Computed values

- ZrCdRbF₇ (Cmcm): r2SCAN net magnetization 0.0 Bohr magnetons per atom
- WSe₂ grown at 1025 °C (anion share 0.5) with As at a doping level of 10^17.5 cm⁻³: VASP (PBEsol) log₁₀ of the valence-band hole concentration in cm⁻³ 17.37, acceptor ionization energy E_A 0.0789 eV, μ − μ_sat -0.556 eV
- TlNa₃I₄ (I4/mmm): the study of doping limits (r2SCAN+rVV10, against HSE06's band edges) p-type pinning level E_pin − E_VBM -1.26 eV, n-type Fermi-level pinning position below the conduction band edge 1.57 eV
- BeCuBr₃ (Pmna): r2SCAN+rVV10 mean atomic volume 25 A^3/atom
- Ga₄Te (P3̄m1): r2SCAN mean atomic volume 25 A^3/atom
- BiNaCs₂Cl₆ (Fm3̄m): G0W0 from r2SCAN (with r2SCAN's spin-orbit coupling added) computed G0W0+SOC direct band gap 5.52 eV, computed E_g,dir − E_g (G0W0+SOC) 0.31 eV
- BeGeCl4 (P21/m): vdW-DF-cx mean atomic volume 24 A^3/atom
- AlAsO₄ (I4₁md): r2SCAN mean atomic volume 9 A^3/atom [lab value: AlAsO4 (P3121): volume 13.66 Å³/atom (diffraction)]
- Sn₄Ir₄LaBa (P4mm): PBE density ρ 10.97 g/cm³, ΔE vs. competing phases 30 meV/atom, cohesive energy (E_coh) 5.30 eV per atom, N(E_F) 0.74 per eV per atom
- Ni3Zn/Ni(111), 150 °C: our DFT code (PBE) lowest ΔE for place exchange with the second layer 0.30 eV, CO adsorption energy E_ads -1.93 eV, C-O bond stretching frequency of CO in the on-top position 2034 cm^-1, CO* coverage 0.50 ML
- NV⁻ in strained 3C-SiC (back-site C, ε = (−1.3, −2, 0)%): our DFT code (PBE, 216 sites) fine-structure parameter D 1128 MHz, rhombic zero-field splitting parameter E 216 MHz, isotropic ¹³C HFCC at C1 55.7 MHz, b(¹³C) at C1 28.4 MHz
- monoclinic Ga₂S₃: r2SCAN computed min. direct gap 2.33 eV [lab value: band gap 3.2 eV]
- CsSiN₂H (Pca2₁): r2SCAN+rVV10 ΔH_f -0.8 eV per atom
- CdLiCsS₂ (I4̄m2): a fit to the RPA's screening (on r2SCAN's bands) range-separation parameter μ 1.22 Å⁻¹
- 2:1 CN:As mixed monolayer on the carbon face of cubic (3C) SiC(111) strained by −3%: VASP (PBE) reaction energy for surface grafting 0.606 eV per site, IP 9.42 eV, surface electron affinity 8.30 eV
- Pb₅Pd₄ (R3m): r2SCAN+rVV10 density ρ 11.85 g/cm³, ΔE vs. competing phases 50 meV/atom, cohesive energy (E_coh) 3.92 eV per atom, N(E_F) 0.47 per eV per atom
- brown phase CuNd₂BaO₅: r2SCAN density ρ 7.19 g/cm³, ΔE vs. competing phases -25 meV/atom
- WS₂–50% WSe₂ solid solution with 10^19.8 cm⁻³ Nb doping, grown at 600 °C (anion share 0.1): VASP (PBEsol with hybrid band edges) (remark: in holes, at the solubility limit) log₁₀(doping limit/cm⁻³) 19.07
- InSbO₄ (P2₁/c): HSE06 computed band-gap energy 2.5 eV
- CsCl-type IrGa (Pm-3m), (110) surface: r2SCAN work function Φ 5.0 eV
- ScGa3N4 (P3m1): HSE06 net magnetization 0.0 Bohr magnetons per atom
- NV defect (q = −1) in (−1, −1, 0)%-strained diamond with a single Si in a side position (0.56% of C as C-13, 10% of Si as Si-29): r2SCAN hyperfine tensors number of nuclear spins usable as memories per center 0.299
- OsTa₂(101) (I4/mmm): r2SCAN work function Φ 3.4 eV
- LaGeCl (R3̄m): r2SCAN+rVV10 exfoliation energy normalised by in-plane area 15.6 meV/Å^2
- LiAlC₂O₆ (R3̄), compare: mixture: LDA against the same mixture formation energy with respect to competing phases (LDA) -115 meV/atom
- Tl7Sm6InSe14 (R-3): the Hubbard-I limit (on PBEsol, with multiplets scaled to measurement) valency of the f-element ion within the Hubbard-I approximation 3, energy to transfer an electron from the valence band to the f shell (Hubbard-I) 1.9 eV
- CsBaScGe2O7 (P-1): r2SCAN ΔH_f -2.6 eV per atom
- calcite-type GaBO₃(101̄4) (R3̄c), against: GaAs: band alignment (HSE06, as a correction to r2SCAN+rVV10) barrier height for electron injection from GaAs (HSE06) 0.85 eV, HSE06 valence band offset (hole barrier) from GaAs 4.06 eV, barrier height min(Φ_e, Φ_h) from GaAs at the HSE06 level 0.85 eV
- AlOs(211) (Pm3̄m): r2SCAN surface formation energy 2.7 J m-2
- PbSiF₈ (C2/m): HSE06+D3 computed min. direct gap 4.93 eV, density ρ 4.87 g/cm³, ΔE vs. competing phases 67 meV/atom
- ZrSnSe3 (Pnma), (101) surface: r2SCAN+rVV10 surface formation energy 0.2 J m-2
- BaCaO₄C₄N₄ (I4̄): r2SCAN mean atomic volume 17 A^3/atom